{"compound": "RbAgC2", "space_group": "P4/mmm", "method": "SOGGA11", "remark": "doubtful: it relaxed to a cell whose proportions differ from the given one's by over 8%", "isotropic shear modulus μ (Hill approximation) [GPa]": 9.41, "Hill-averaged Young's modulus [GPa]": 24.23, "elastic stiffness constant C11 [GPa]": 20.26, "elastic stiffness constant C12 [GPa]": 5.22, "elastic stiffness constant C13 [GPa]": 1.88}
{"compound": "ordered LaAs0.8Sb0.2", "space_group": "I4/mmm", "method": "PET-OMat-S (machine-learned potential)", "isotropic shear modulus μ (Hill approximation) [GPa]": 33.59, "Hill-averaged Young's modulus [GPa]": 85.23, "elastic stiffness constant C11 [GPa]": 102.8, "elastic stiffness constant C12 [GPa]": 57.67, "elastic stiffness constant C13 [GPa]": 22.46, "elastic stiffness constant C33 [GPa]": 141.9}
{"compound": "Ti5W4Ir", "space_group": "P4/mmm", "method": "PET-OMAD-S (machine-learned potential)", "isotropic shear modulus μ (Hill approximation) [GPa]": 40.39, "Hill-averaged Young's modulus [GPa]": 113.1, "elastic stiffness constant C11 [GPa]": 229.1, "elastic stiffness constant C12 [GPa]": 182.6, "elastic stiffness constant C13 [GPa]": 158.7, "elastic stiffness constant C33 [GPa]": 247.9}
{"compound": "Hf5Ni4Ge", "space_group": "P4/mmm", "method": "PET-OMat-S (machine-learned potential)", "isotropic shear modulus μ (Hill approximation) [GPa]": 19.41, "Hill-averaged Young's modulus [GPa]": 55.55, "elastic stiffness constant C11 [GPa]": 170.4, "elastic stiffness constant C12 [GPa]": 115.2, "elastic stiffness constant C13 [GPa]": 116.8, "elastic stiffness constant C33 [GPa]": 174.4}
{"compound": "RuCo2NiAl2", "space_group": "P3m1", "method": "LDA", "remark": "doubtful", "isotropic shear modulus μ (Hill approximation) [GPa]": 98.95, "Hill-averaged Young's modulus [GPa]": 259.2, "elastic stiffness constant C11 [GPa]": 412.0, "elastic stiffness constant C12 [GPa]": 159.2, "elastic stiffness constant C13 [GPa]": 113.0, "elastic stiffness constant C33 [GPa]": 449.8}
{"compound": "cubic ceria", "method": "PET-OMat-S (machine-learned potential)", "isotropic shear modulus μ (Hill approximation) [GPa]": 70.94, "Hill-averaged Young's modulus [GPa]": 187.3, "elastic stiffness constant C11 [GPa]": 334.8, "elastic stiffness constant C12 [GPa]": 93.36, "elastic stiffness constant C44 [GPa]": 48.95, "isotropic Poisson ratio (VRH)": 0.320, "measured": "shear modulus = 82.7 GPa (cubic fluorite, ceramic, ultrasonic shear sound speed and XRD density), Young's modulus = 249 GPa (fluorite, polycrystal, 298 K), C11 = 403 GPa (Brillouin scattering), C12 = 105 GPa (fluorite, single crystal, 298 K), C44 = 60 GPa (fluorite, single crystal, 298 K), Poisson's ratio = 0.3 (fluorite, 298 K)"}
{"compound": "alpha-niobium dioxide", "space_group": "I4_1/a", "method": "PBEsol", "isotropic shear modulus μ (Hill approximation) [GPa]": 84.63, "Hill-averaged Young's modulus [GPa]": 226.2, "elastic stiffness constant C11 [GPa]": 372.4, "elastic stiffness constant C12 [GPa]": 112.1, "elastic stiffness constant C13 [GPa]": 181.8, "measured": "shear modulus = 97.7 GPa (tetragonal, 298 K, Hill average from single-crystal constants, ultrasonic pulse), C11 = 433 GPa (single crystal, 293 K), C12 = 93 GPa (low-temperature phase (distorted rutile), at low temperature), C13 = 173 GPa (295 K, ultrasonic velocities)"}
{"compound": "Ir2Cu5", "space_group": "R-3m", "method": "PET-OMat-S (machine-learned potential)", "isotropic shear modulus μ (Hill approximation) [GPa]": 79.40, "Hill-averaged Young's modulus [GPa]": 208.0, "elastic stiffness constant C11 [GPa]": 337.2, "elastic stiffness constant C12 [GPa]": 128.7, "elastic stiffness constant C13 [GPa]": 108.9, "elastic stiffness constant C33 [GPa]": 281.8}
{"compound": "Mo2Ni3Au3", "space_group": "Pmmn", "method": "EAM (force field)", "remark": "doubtful: it relaxed to a cell whose proportions differ from the given one's by over 8%", "isotropic shear modulus μ (Hill approximation) [GPa]": 35.61, "Hill-averaged Young's modulus [GPa]": 98.78, "isotropic Poisson ratio (VRH)": 0.387, "vL (polycrystal) [km s⁻¹]": 3.801, "shear sound speed (polycrystalline) [km s⁻¹]": 1.633, "Debye temperature (elastic) [K]": 223.2}
{"compound": "PtCuAsO", "space_group": "P4/nmm", "method": "PET-OMAD-S (machine-learned potential)", "isotropic shear modulus μ (Hill approximation) [GPa]": 21.71, "Hill-averaged Young's modulus [GPa]": 60.20, "elastic stiffness constant C11 [GPa]": 170.1, "elastic stiffness constant C12 [GPa]": 107.3, "elastic stiffness constant C13 [GPa]": 61.20, "elastic stiffness constant C33 [GPa]": 83.23}
{"compound": "ordered Si0.5Sn0.5", "space_group": "P6_3mc", "method": "PBEsol", "isotropic shear modulus μ (Hill approximation) [GPa]": 38.18, "Hill-averaged Young's modulus [GPa]": 94.96, "elastic stiffness constant C11 [GPa]": 117.1, "elastic stiffness constant C12 [GPa]": 39.01, "elastic stiffness constant C13 [GPa]": 28.68}
{"compound": "GeNiSi", "space_group": "Pnma", "method": "PET-OMat-S (machine-learned potential)", "isotropic shear modulus μ (Hill approximation) [GPa]": 45.76, "Hill-averaged Young's modulus [GPa]": 121.7, "isotropic Poisson ratio (VRH)": 0.330, "vL (polycrystal) [km s⁻¹]": 5.409, "shear sound speed (polycrystalline) [km s⁻¹]": 2.727, "Debye temperature (elastic) [K]": 374.7}
{"compound": "BeCN2", "space_group": "I-42d", "method": "r²SCAN", "isotropic shear modulus μ (Hill approximation) [GPa]": 54.71, "Hill-averaged Young's modulus [GPa]": 141.1, "elastic stiffness constant C11 [GPa]": 134.8, "elastic stiffness constant C12 [GPa]": 43.69, "elastic stiffness constant C13 [GPa]": 106.7}
{"compound": "PbGe14Si", "space_group": "P3m1", "method": "PET-OMat-S (machine-learned potential)", "isotropic shear modulus μ (Hill approximation) [GPa]": 34.76, "Hill-averaged Young's modulus [GPa]": 85.50, "elastic stiffness constant C11 [GPa]": 100.5, "elastic stiffness constant C12 [GPa]": 28.31, "elastic stiffness constant C13 [GPa]": 26.79, "elastic stiffness constant C33 [GPa]": 110.1}
{"compound": "Nb6V7", "space_group": "R-3m", "method": "PET-OMat-S (machine-learned potential)", "isotropic shear modulus μ (Hill approximation) [GPa]": 46.01, "Hill-averaged Young's modulus [GPa]": 126.4, "elastic stiffness constant C11 [GPa]": 215.3, "elastic stiffness constant C12 [GPa]": 129.7, "elastic stiffness constant C13 [GPa]": 140.8, "elastic stiffness constant C33 [GPa]": 250.8}
{"compound": "SrAuAs", "space_group": "P63/mmc", "method": "r²SCAN", "isotropic shear modulus μ (Hill approximation) [GPa]": 36.93, "Hill-averaged Young's modulus [GPa]": 92.82, "elastic stiffness constant C11 [GPa]": 149.5, "elastic stiffness constant C12 [GPa]": 60.76, "elastic stiffness constant C13 [GPa]": 26.36, "elastic stiffness constant C33 [GPa]": 83.58}
{"compound": "MnAl2GeO6", "space_group": "R3", "system": "on the lattice of MnAl2SnO6", "method": "r²SCAN", "isotropic shear modulus μ (Hill approximation) [GPa]": 90.34, "Hill-averaged Young's modulus [GPa]": 229.6, "elastic stiffness constant C11 [GPa]": 326.1, "elastic stiffness constant C12 [GPa]": 128.1, "elastic stiffness constant C13 [GPa]": 70.92, "elastic stiffness constant C33 [GPa]": 314.6}
{"compound": "Cu2TiS3", "space_group": "Cc", "method": "PET-OMAD-S (machine-learned potential)", "isotropic shear modulus μ (Hill approximation) [GPa]": 14.61, "Hill-averaged Young's modulus [GPa]": 41.34, "isotropic Poisson ratio (VRH)": 0.415, "vL (polycrystal) [km s⁻¹]": 4.893, "shear sound speed (polycrystalline) [km s⁻¹]": 1.869, "Debye temperature (elastic) [K]": 241.1}
{"compound": "Rb2LiAuH6", "space_group": "I4/mmm", "method": "r²SCAN", "isotropic shear modulus μ (Hill approximation) [GPa]": 11.61, "Hill-averaged Young's modulus [GPa]": 27.85, "elastic stiffness constant C11 [GPa]": 31.49, "elastic stiffness constant C12 [GPa]": 5.57, "elastic stiffness constant C13 [GPa]": 9.50}
{"compound": "Ba5In", "space_group": "P4/mmm", "method": "PET-OMat-S (machine-learned potential)", "isotropic shear modulus μ (Hill approximation) [GPa]": 7.39, "Hill-averaged Young's modulus [GPa]": 17.88, "elastic stiffness constant C11 [GPa]": 22.08, "elastic stiffness constant C12 [GPa]": 3.13, "elastic stiffness constant C13 [GPa]": 6.76, "elastic stiffness constant C33 [GPa]": 15.34}
{"compound": "ordered Rb2MgSn0.5Si0.5", "space_group": "Amm2", "method": "PET-OMat-S (machine-learned potential)", "isotropic shear modulus μ (Hill approximation) [GPa]": 5.90, "Hill-averaged Young's modulus [GPa]": 15.19, "isotropic Poisson ratio (VRH)": 0.287, "vL (polycrystal) [km s⁻¹]": 2.704, "shear sound speed (polycrystalline) [km s⁻¹]": 1.479, "Debye temperature (elastic) [K]": 142.0}
{"compound": "Sc2Fe2Al", "space_group": "Immm", "method": "PET-OMat-S (machine-learned potential)", "isotropic shear modulus μ (Hill approximation) [GPa]": 45.30, "Hill-averaged Young's modulus [GPa]": 118.7, "isotropic Poisson ratio (VRH)": 0.309, "vL (polycrystal) [km s⁻¹]": 5.926, "shear sound speed (polycrystalline) [km s⁻¹]": 3.113, "Debye temperature (elastic) [K]": 409.3}
{"compound": "ordered ZnS0.25Se0.25Te0.5", "space_group": "C2/m", "method": "SevenNet-0 (machine-learned potential)", "isotropic shear modulus μ (Hill approximation) [GPa]": 21.26, "Hill-averaged Young's modulus [GPa]": 57.98, "isotropic Poisson ratio (VRH)": 0.363, "vL (polycrystal) [km s⁻¹]": 4.000, "shear sound speed (polycrystalline) [km s⁻¹]": 1.854, "Debye temperature (elastic) [K]": 225.1}
{"compound": "GdNiO2", "space_group": "R-3m", "method": "MACE-MPA-0 (machine-learned potential)", "isotropic shear modulus μ (Hill approximation) [GPa]": 47.66, "Hill-averaged Young's modulus [GPa]": 125.5, "elastic stiffness constant C11 [GPa]": 164.0, "elastic stiffness constant C12 [GPa]": 62.46, "elastic stiffness constant C13 [GPa]": 84.49, "elastic stiffness constant C33 [GPa]": 273.2}
{"compound": "rock salt indium nitride", "space_group": "Fm-3m", "method": "PET-OMat-S (machine-learned potential)", "isotropic shear modulus μ (Hill approximation) [GPa]": 90.62, "Hill-averaged Young's modulus [GPa]": 226.4, "isotropic Poisson ratio (VRH)": 0.249, "vL (polycrystal) [km s⁻¹]": 5.762, "shear sound speed (polycrystalline) [km s⁻¹]": 3.331, "Debye temperature (elastic) [K]": 467.0, "measured": "InN (wurtzite, P63mc): Debye temperature = 660 K (calorimetric, calorimetry)"}
{"compound": "TiSn4C5", "space_group": "P3m1", "method": "PET-OMat-S (machine-learned potential)", "isotropic shear modulus μ (Hill approximation) [GPa]": 73.46, "Hill-averaged Young's modulus [GPa]": 185.1, "elastic stiffness constant C11 [GPa]": 251.7, "elastic stiffness constant C12 [GPa]": 80.29, "elastic stiffness constant C13 [GPa]": 59.76, "elastic stiffness constant C33 [GPa]": 252.8}
{"compound": "Gd2NiAl4Si2", "space_group": "I4/mmm", "method": "MACE-MPA-0 (machine-learned potential)", "isotropic shear modulus μ (Hill approximation) [GPa]": 57.78, "Hill-averaged Young's modulus [GPa]": 144.0, "elastic stiffness constant C11 [GPa]": 162.2, "elastic stiffness constant C12 [GPa]": 54.58, "elastic stiffness constant C13 [GPa]": 56.29, "elastic stiffness constant C33 [GPa]": 196.3}
{"compound": "HfNi3Si4", "space_group": "Pm", "method": "PET-OMat-S (machine-learned potential)", "isotropic shear modulus μ (Hill approximation) [GPa]": 44.74, "Hill-averaged Young's modulus [GPa]": 121.9, "isotropic Poisson ratio (VRH)": 0.363, "vL (polycrystal) [km s⁻¹]": 5.449, "shear sound speed (polycrystalline) [km s⁻¹]": 2.529, "Debye temperature (elastic) [K]": 353.1}
{"compound": "Au2InSb", "space_group": "P-1", "method": "PET-OMat-S (machine-learned potential)", "isotropic shear modulus μ (Hill approximation) [GPa]": 16.05, "Hill-averaged Young's modulus [GPa]": 44.53, "maximum zone-centre phonon frequency ω_max of the modelled cell [1/cm]": 132.6, "total-energy difference E − E(ordered Pm) [meV atom⁻¹]": -4.059, "isotropic Poisson ratio (VRH)": 0.387, "vL (polycrystal) [km s⁻¹]": 2.758}
{"compound": "Co2AlCu", "space_group": "P4mm", "method": "PET-OMat-S (machine-learned potential)", "isotropic shear modulus μ (Hill approximation) [GPa]": 57.34, "Hill-averaged Young's modulus [GPa]": 153.2, "elastic stiffness constant C11 [GPa]": 202.4, "elastic stiffness constant C12 [GPa]": 118.2, "elastic stiffness constant C13 [GPa]": 149.1, "elastic stiffness constant C33 [GPa]": 163.4}
{"compound": "Sc4RhCo2Zn", "space_group": "R-3m", "method": "PET-OMat-S (machine-learned potential)", "isotropic shear modulus μ (Hill approximation) [GPa]": 46.38, "Hill-averaged Young's modulus [GPa]": 121.2, "elastic stiffness constant C11 [GPa]": 164.5, "elastic stiffness constant C12 [GPa]": 77.39, "elastic stiffness constant C13 [GPa]": 71.75, "elastic stiffness constant C33 [GPa]": 169.5}
{"compound": "Ag2SnSSe2", "space_group": "Cmc2_1", "method": "PET-MAD-S 1.6 (machine-learned potential)", "isotropic shear modulus μ (Hill approximation) [GPa]": 9.06, "Hill-averaged Young's modulus [GPa]": 25.30, "isotropic Poisson ratio (VRH)": 0.396, "vL (polycrystal) [km s⁻¹]": 3.102, "shear sound speed (polycrystalline) [km s⁻¹]": 1.287, "Debye temperature (elastic) [K]": 145.3}